DFT results

Within DFT-LDA, As_Se (next to 3 Mo) in MoWSe2Te2 (space group #156) (substituted fraction x = 1/8) is found to have a theoretical energy gap between occupied and unoccupied states of 0.000 eV.
Within GGA-PBE, the (11-20) surface plane of Pb3S2Se (space group #164) (6.3-Å-thick slab) is found to have an E_surf of 0.58 J/m2.
Within HSE06@PBE, the (11-20) surface plane of ordered PbS0.5Te0.5 (space group #156) (8.6-Å-thick slab) is found to have an E_vac − E_CBM of 3.71 eV.
Within DFT-LDA, a (100)-oriented film of Al4ZnPt (thickness ~9 Å, Ga replacing the outermost Al atoms) is found to have a workfunction of 4.40 eV.
Within GGA-PBE, neutral V_Ge (site 2 of 2) in GeSi2N4 (space group #6) (28-atom supercell, referenced to the pure elements) (remark: doubtful: it includes the strain energy of another functional's geometry) is found to have a formation energy of 8.09 eV.
Within GGA-PBE, the (010) surface plane of PtHfSi2 (space group #26) (20.4-Å-thick slab) is found to have a theoretical bandgap of 0.00 eV.
Within GGA-PBEsol, Sn3TiS7Se (space group #8) is found to have a CBM effective mass of 0.83 mₑ.
Within r2SCAN meta-GGA, rutile (TiO2) is found to have a volume of 10.5 Å³ per atom. When TiO2 (P42/mnm) is measured, the volume is 10.41 Å³/atom (diffraction).
NiAs-type MnSb (space group #194) was studied in PET-OMat-S (machine-learned potential), where its volume equals 20.1 Å³ per atom. As measured, it has a volume of 21.57 Å³/atom (diffraction).
Within r2SCAN meta-GGA, Pb_In (site 1 of 4) in ordered In0.8Al0.2Sb (space group #8) (substituted fraction x = 1/12) (remark: doubtful) is found to have an energy of substitution of 0.96 eV.
A 2D sheet of Mo2Ta2O11 (space group #166) (1-layer slab) was studied in PBE+D3(BJ), where its ionization potential (IP) equals 8.64 eV.
Within DFT-LDA, a 2D sheet of MoWS2Se2 (space group #8) (1-layer slab) is found to have a theoretical Eg^dir of 1.720 eV. As measured, MoWS2Se2 (alloy, P63/mmc) has an optical gap of 1.74 eV (nanostructure, UV-Vis absorbance).